First-principles data

When FeO (Fm-3m) is measured, the ordered moment is 4.03 μB (for Fe, for the composition Fe₀.₉₉O, at 8 K, by neutron diffraction, on a powder). When wüstite (FeO) (initial structure: rock salt) is calculated with PBEsol, the density of states N(E) averaged over approximately EF ± 0.2 eV is 0.645 states/eV per atom, the near-EF spin polarization is -98.72 % and the maximum site-projected spin moment is 3.537 Bohr magnetons.